Simulation summary

GW (G0W0@PBE) run on Ga2AlP3 (space group I-4m2), at 8 GPa finished: calculated direct band gap = 2.417 eV
HSE06@PBE run on CdZn2S2Se (space group P3m1) finished: calculated direct band gap = 2.342 eV
PBEsol run on Al4P2AsSb (space group P-42m) finished: calculated direct band gap = 0.455 eV
LDA run on Ba2BiTaO6 (space group Pmm2) finished: calculated direct band gap = 2.237 eV [expt.: Ba2BiTaO6 (R-3): band gap 3.2 eV (film, 40 nm, optical absorption)]
HSE06@PBE run on WMoO6 (space group Pmm2) finished: calculated direct band gap = 2.217 eV
AM05 run on NaH (space group Fm-3m) finished: calculated direct band gap = 4.570 eV
HSE06@PBE run on HfO2 (space group P3121) finished: calculated direct band gap = 6.125 eV [expt.: HfO2 (phase not stated): smallest direct gap 5.9 eV]
HSE06 run on Bi3SbTe6, 2D slab finished: calculated direct band gap = 1.546 eV
HSE06@PBE run on alpha-Si3N4 finished: calculated direct band gap = 6.195 eV [expt.: optical gap 5.6 eV (powder, diffuse reflectance edge)]
r²SCAN run on hexagonal diamond Si, -2.25% biaxial strain in the (0001) plane finished: calculated direct band gap = 1.794 eV [expt.: unstrained Si (diamond, Fd-3m): smallest direct gap 3.4 eV (approximate)]
GW (G0W0@PBE) run on BaHfS3 (space group P3m1) finished: calculated direct band gap = 2.705 eV
r2SCAN+rVV10 run on HfSnSe4 (space group P-3m1), on the lattice of HfSnS4 (remark: doubtful: the gap is so narrow that the bands may be crossed or inverted) finished: calculated direct band gap = 1.038 eV